Computed values

Ti2PtNiSi2 (space group R3m), +1.2% uniaxial strain along [11-20]; BLYP; calculated electronic band gap 0.86 eV
magnesium niobium oxide (Mg$_{2}$Nb$_{2}$O$_{7}$) (space group C2/m); DD-r²SCANH; calculated min. direct gap 6.351 eV; median ħω of optical transitions 11.05 eV
Co3MoRu3Ta (space group #115), +1.5% shear deformation between [100] and [001]; r2SCAN; average distance from each atom to its closest neighbor 2.608 Å; shortest center-to-vertex distance in the Ta coordination polyhedron 2.603 Å; maximum distance from Ta to its first-shell neighbors 2.651 Å
CdZn$_{5}$SSe$_{5}$ (space group P3m1), -2.4% uniaxial strain along [11-20], other dimensions held; r²SCAN0; calculated min. direct gap 3.300 eV
molybdenum nickel silicide (MoNi$_{3}$Si$_{5}$) (space group P3m1); PET-OMat-S (machine-learned potential); G$_{VRH}$ 49.23 GPa; Young's modulus (Voigt–Reuss–Hill average) 133.7 GPa; C11 219.5 GPa; C12 129.2 GPa; C13 116.1 GPa; C33 251.4 GPa
Cu2MnSiSSe3 (space group Cm), on the lattice of Cu2CdSiSSe3; r2SCAN; average distance from each atom to its closest neighbor 2.295 Å; avg. NN distance at the Mn site (4 neighbors) 2.563 Å
Zr2CoPdSi2 (space group C2/m); PET-OMat-S (machine-learned potential); lowest Γ-point phonon frequency excluding acoustic modes (imaginary reported as negative) 141.7 cm⁻¹
zirconium nitride (ZrN) (space group P$\bar{6}$2m); RPA@r²SCAN; enthalpy of formation -1.50 eV/atom; vs measured: ZrN (Fm-3m): formation enthalpy = -87 kcal/mol (298 K)
Zn4SeTe2S (space group Cm), +1.6% uniaxial strain along [001]; SG4; electron effective mass 0.11 mₑ
indium gallium nitride (InGa$_{3}$N$_{4}$) (space group Pmm2); B3LYP; calculated electronic band gap 2.40 eV; vs measured: In0.25Ga0.75N (alloy, wurtzite, P63mc): band gap = 2.71 eV (film, spectroscopic ellipsometry)
YPd$_{4}$Cu$_{2}$In intermetallic (space group R$\bar{3}$m); r2SCAN; enthalpy of formation -0.50 eV/atom
Ti$_{2}$WMoCo$_{8}$ intermetallic (space group P3m1), at 6 GPa; MACE-MPA-0 (machine-learned potential); V/N 11.9 Å3/atom
molybdenum nitride (MoN) (space group P6$_{3}$/mmc); TM; electronic density of states near the Fermi level (within about 0.2 eV) 0.375 states/eV per atom
calcium magnesium germanide (CaMgGe) (space group P$\bar{6}$2m); LDA; G$_{VRH}$ 46.44 GPa; Young's modulus (Voigt–Reuss–Hill average) 108.7 GPa; C11 113.0 GPa; C12 22.72 GPa; C13 27.72 GPa; C33 111.0 GPa
Pd2NiIn4 (space group R-3m); r2SCAN; enthalpy of formation -0.30 eV/atom
K2HgSiSSe3 (space group Cm); HSE06; calculated electronic band gap 1.55 eV
cesium tantalum selenide (Cs$_{3}$TaSe$_{4}$) (space group I$\bar{4}$2m); PBEsol; V/N 49.1 Å3/atom
Fe$_{3}$CoPt$_{2}$ intermetallic (space group P2/m); PBEsol; calculated electronic band gap 0.00 eV
Sc2TaCo (space group Imm2); HSE06; calculated electronic band gap 0.00 eV
lithium tin phosphide (Li$_{2}$SnP$_{2}$) (space group P$\bar{3}$m1); PBEsol; V/N 17.6 Å3/atom
copper niobium oxide (CuNbO$_{3}$) (space group P2$_{1}$/c), +2% biaxial strain in the (001) plane, other dimensions held; HSE12s; lowest photon energy hν with α ≥ 10 μm⁻¹ 2.525 eV; spectral reflectance at 589 nm 24.99 %; refractive index n (λ = 589 nm) 2.999; k (589 nm) 0.001; refractive index n (λ = 193 nm) 2.657; k (193 nm) 1.162
B4P3As (space group Amm2), on the lattice of B4P3Sb; PBEsol; bulk modulus B$_{0}$ 117 GPa
GeH$_{3}$Cl (space group Cmc2$_{1}$); HSE06+D3; V/N 17.0 Å3/atom
iron chromium sulfide (FeCr$_{2}$S$_{4}$) (space group Fd$\bar{3}$m); optB86b-vdW (remark: not the ground state); V/N 17.2 Å3/atom; vs measured: volume = 17.83 Å³/atom (diffraction)
WCo$_{5}$ intermetallic (space group Cmmm); PBEsol; bulk modulus B$_{0}$ 263 GPa
zinc indium selenide (Zn$_{3}$In$_{2}$Se$_{6}$) (space group R3), +1.5% uniaxial strain along [11-20]; HSE06; electron effective mass 0.15 mₑ
Ba$_{2}$N$_{6}$BrF (space group Pm); HSE06; avg. NN distance at the F site (16 neighbors) 3.523 Å
Zr$_{4}$PtIn$_{2}$Ga intermetallic (space group I4mm); r2SCAN; electronic density of states near the Fermi level (within about 0.4 eV) 0.653 states/eV per atom; relative energy vs. I4/mmm ordering 0.108 meV atom⁻¹
In3AuAl3Ge2 (space group P-62m); MACE-MPA-0 (machine-learned potential); enthalpy of formation -0.02 eV/atom
Ru2FeAl (space group Fm-3m), spins up-up-down-down; HSE06; calculated electronic band gap 0.00 eV
tungsten oxide (WO$_{2}$) (space group Pbca); TPSS; electronic density of states near the Fermi level (within about 0.4 eV) 0.346 states/eV per atom
ZrTaNb intermetallic (space group P3m1), -2.4% biaxial strain in the (0001) plane; r2SCAN; electronic density of states near the Fermi level (within about 0.2 eV) 1.232 states/eV per atom; average Fermi velocity 3.090 10⁵ m/s; strain energy E$_{s}$ 16.12 meV atom⁻¹; average in-plane stress (tensile positive) -5.425 GPa